DFT results

Q: What does rev-vdW-DF2 give for the (11-20) surface of MAX-phase Nb2GaC (d_slab = 7.8 Å)?
A: The work function is 3.88 eV.

Task: estimate the r2SCAN meta-GGA result for the (100) surface of orthorhombic Fe2Co5Si (space group Pbam, orthorhombic) (d_slab = 12.0 Å).
Answer: work function 4.22 eV

Task: estimate the v2-sregTM result for a (001) thin film of LaCuIn2 (with a thickness of about 11 Å, orientation given in the ordered crystal's own axes).
Answer: work function 4.05 eV

Q: What does HSE06 hybrid DFT give for a (100) film of Sc4SiPS2 (about 10 Å thick, with In for the outermost Sc)?
A: The work function is 3.89 eV.

Q: What does SG4 give for the (001) surface of ZrBi (space group P4/nmm) (6.3 Å film)?
A: The work function is 4.37 eV.

Q: What does r2SCAN meta-GGA give for the (010) surface of monoclinic Ag2GaS3 (space group Cc, monoclinic) (d_slab = 17.9 Å)?
A: The work function is 6.16 eV.

Q: What does DFT-LDA give for the (001) surface of monoclinic Mg2YGa4 (space group C2/c, monoclinic) (d_slab = 8.7 Å)?
A: The work function is 4.09 eV.

Task: estimate the r²SCAN+rVV10 result for the (10-10) surface of rhombohedral LaNiAl4Ge2 (space group R-3m, rhombohedral) (d_slab = 5.9 Å).
Answer: work function 4.12 eV

Task: estimate the vdW-DF-cx result for the (010) surface of pyrite PdSe2 (d_slab = 6.0 Å) (remark: doubtful).
Answer: work function 5.13 eV
Experiment gives PdSe2 (puckered pentagonal layered, Pbca) a work function of 4.88 eV (film, 20 layers, Kelvin probe force microscopy).

Task: estimate the HSE06 hybrid DFT result for the (11-20) surface of rhombohedral Ir2CoZn (space group R3m, rhombohedral) (d_slab = 6.7 Å) (remark: doubtful).
Answer: work function 4.35 eV

Task: estimate the DFT-LDA result for the (100) surface of orthorhombic ZrCoSi3 (space group Cmmm, orthorhombic) (d_slab = 5.7 Å).
Answer: work function 4.91 eV

Q: What does MVS give for the (010) surface of orthorhombic Hf2N (space group Pnnm, orthorhombic) (d_slab = 13.6 Å)?
A: The work function is 3.98 eV.

Q: What does r2SCAN meta-GGA give for the (001) surface of tetragonal Ba4In2O (space group I4_1/amd, tetragonal) (d_slab = 15.2 Å)?
A: The work function is 2.54 eV.

Task: estimate the r2SCAN meta-GGA result for a (001) film of VFe2Pt2 (about 8 Å thick ({110} on the underlying tetragonal axes)) (remark: doubtful).
Answer: work function 4.68 eV

Q: What does GGA-PBEsol give for the (101) surface of tetragonal La2Pd2Ge (space group P4/mbm, tetragonal) (d_slab = 10.6 Å)?
A: The work function is 2.94 eV.

Task: estimate the r2SCAN meta-GGA result for the (100) surface of monoclinic Ti8Ir2Ga (space group C2/m, monoclinic) (d_slab = 11.3 Å).
Answer: work function 3.95 eV